PtCo₂Ni₉ (P4/mmm, No. 123), under an applied pressure of 4 GPa by MACE-MPA-0 (machine-learned potential) → K_0 246 GPa
Hf₂FeIn (P4/mmm, No. 123) by DFT-r2SCAN → C33 170.9 GPa, C44 19.70 GPa, Poisson's ratio (Hill) 0.355, polycrystalline P-wave velocity 3.890 km s⁻¹, transverse acoustic velocity v_T in polycrystalline form 1.843 km s⁻¹, Debye temperature from elastic constants 233.6 K
Ga₅AlN₂As₄ (Cm, No. 8), uniaxial strain ε = +3% along [001] by DFT-r2SCAN → unit cell dimension a 15.74 Å, unit-cell edge length b 3.750 Å, unit-cell parameter c 7.805 Å, crystal density 5.226 g cm⁻³, nearest-neighbor distance averaged over all atoms 2.175 Å, minimum distance from As to its nearest neighbors 2.378 Å
Mg2PtSn (Cmc21) by DFT-PBEsol → E_f -0.6 eV per atom
Sr₂Ta₂O₇ (Cmc2₁, No. 36) by DFT-r2SCAN (remark: doubtful) → directionally averaged hole effective mass (harmonic mean) 1.907 m₀
Zr₂PtIr₃Si₄ (P4̄m2, No. 115) by DFT-PBEsol (remark: without LO-TO splitting) → highest optical phonon frequency at Γ 508 cm⁻¹
BaGe₄O₉ (P321, No. 150) by rigid-ion Morse (force field) → mean atomic volume 14 Å3/atom; vs lab value: BaGe4O9 (P3): volume 13.17 Å³/atom (diffraction)
Co₅Al₄Si (P4/mmm, No. 123) by DFT-HSE06 (remark: doubtful) → spin polarization near E_F 12.55 %
Cu₄ZnCdSi₂S₄Se₄ (P1, No. 1) by DFT-r2SCAN → directionally averaged hole effective mass (harmonic mean) 0.480 m₀
Nb₂Re₂S₇Te (Pm, No. 6) by HSE06+D3(BJ) → electron effective mass m* 0.56 m₀
Ag2Zn2AlGaSe6 (P1), -3% uniaxial strain along [010] by MACE-MPA-0 (machine-learned potential) → energy difference ΔE with respect to the unstrained lattice 3.699 meV atom⁻¹, applied uniaxial stress (σ > 0 for tension) -1.534 GPa
Ba₂LaTaO₆ (R3̄, No. 148), uniaxial ε_[11̄00] = +1.5%, ε_⊥ = 0 by RS-DDH → computed lowest direct bandgap 5.608 eV
La₃Ru₂Ge₃ (C2/m, No. 12) by PET-OMat-S (machine-learned potential) → E_f -0.6 eV per atom
TiPt₇ (I4/mmm, No. 139) by DFT (LDA) → N(E) within ~0.2 eV of E_F 0.952 states/eV per atom
BaSrAu₄Sn₄ (P4mm, No. 99) by LDA+U+SOC (remark: doubtful: the k-mesh, or the interpolation on it, may be too coarse) → N(E) within ~0.2 eV of E_F 0.445 states/eV per atom
As₂S₂Se (R3̄m, No. 166) by PET-OMat-S+D3(BJ) (machine-learned potential) → softest optical mode frequency at q = 0 (negative if unstable) -44.02 cm⁻¹
AgGaTe₂ (Amm2, No. 38), uniaxial strain ε = -2.4% along [010] by DFT-PBEsol → mean atomic volume 30 Å3/atom; vs lab value: unstrained AgGaTe2 (I-42d): volume 29.51 Å³/atom (diffraction)
ZrIr2Co (P4/mmm), -1.2% biaxial strain in the (100) plane by DFT (LDA) (remark: doubtful: the average over energy may be far from the value at the Fermi level itself, and can even change the other way) → N(E) within ~0.2 eV of E_F 0.954 states/eV per atom
HfMoSe₄ (P3̄m1, No. 164) by r2SCAN+rVV10 → C44 16.78 GPa, Poisson's ratio (Hill) 0.201
Mn₅In (Cmmm, No. 65), uniaxial strain ε = +1% along [010] by DFT-PBEsol → longest center-to-vertex distance in the Mn coordination polyhedron 2.709 Å, average lateral strain -0.344 %
FeSi₂ (Fm3̄m, No. 225) by DFT-HSE06 (remark: doubtful: it includes the strain energy of another functional's geometry) → E_f 0.2 eV per atom; vs lab value: FeSi2 (β-lebeauite, Cmce): formation enthalpy -19.4 kcal/mol (298 K)
Co₂Ag₂CuIr (C2/m, No. 12) by DFT-HSE06 → net magnetic moment μ 0.9 μ_B/atom
Li₂MgBr₄ (Cmmm, No. 65), uniaxial strain ε = -0.8% along [010] by HSE06+BSE → real part of the complex refractive index at 589 nm with excitonic effects 2.029
Cd₃GeO₄ (P1, No. 1) by PBEsol+D3(BJ) → directionally averaged hole effective mass (harmonic mean) 0.583 m₀